Task: estimate the GGA-PBE result for LiSc3Al3Si2 in P-62m.
Answer: net magnetic moment 0.0 μB per atom

Task: estimate the HSE06 hybrid DFT result for orthorhombic K2CuTaS4 in Fddd, orthorhombic.
Answer: formation energy -1.2 eV per atom

Task: estimate the HSE06 hybrid DFT result for SrCaMg2Si2 in Pmn21.
Answer: computed least direct gap 0.33 eV

Task: estimate the HSE06 hybrid DFT result for triclinic Lu2Hf5O13 in P1, triclinic.
Answer: computed least direct gap 6.13 eV, density 10.31 g/cm³ and energy above competing phases 8 meV/atom

Task: estimate the GGA-PBEsol result for tetragonal UPt2GaSi in P4/nmm, tetragonal.
Answer: net magnetic moment 0.0 μB per atom

Task: estimate the r2SCAN+rVV10 result for rhombohedral Ga2ZrI6 in R-3, rhombohedral.
Answer: density 4.84 g/cm³, energy above competing phases 12 meV/atom and cohesive energy 3.03 eV/atom

Task: estimate the r2SCAN meta-GGA result for monoclinic Cs2GdGaO4 in P21, monoclinic.
Answer: computed least direct gap 3.96 eV

Q: What does r2SCAN+rVV10 give for tetragonal Na2In2GeS6 in I-42d, tetragonal?
A: The volume is 26 Å³ per atom.
Experiment gives Na2In2GeS6 (Cc) a volume of 25.07 Å³/atom (293 K, diffraction).

Task: estimate the a study of an altermagnet's splitting in HSE06 (with r2SCAN+U's k-mesh correction) result for orthorhombic MnTcO3 in Pnma, orthorhombic (remark: from a coarse k-mesh).
Answer: mean altermagnetic splitting in HSE06 0.049 eV

Task: estimate the r2SCAN meta-GGA result for Heusler ScCu2In.
Answer: net magnetic moment 0.0 μB per atom

Q: What does vdW-DF-cx give for trigonal PdTe2 in P-3m1, trigonal?
A: The exfoliation energy is 48.4 meV/Å², the depth of a free layer's highest filled level below the vacuum's is 4.62 eV, the net moment of a free layer is 0 μB per nm², the computed excess of a free layer's least direct gap over its band gap is 0.50 eV and the computed excess of a free layer's band gap over the crystal's is 0.16 eV.

Q: What does r2SCAN+rVV10 give for La4C2I5 in C2/m?
A: The formation energy is -1.4 eV per atom.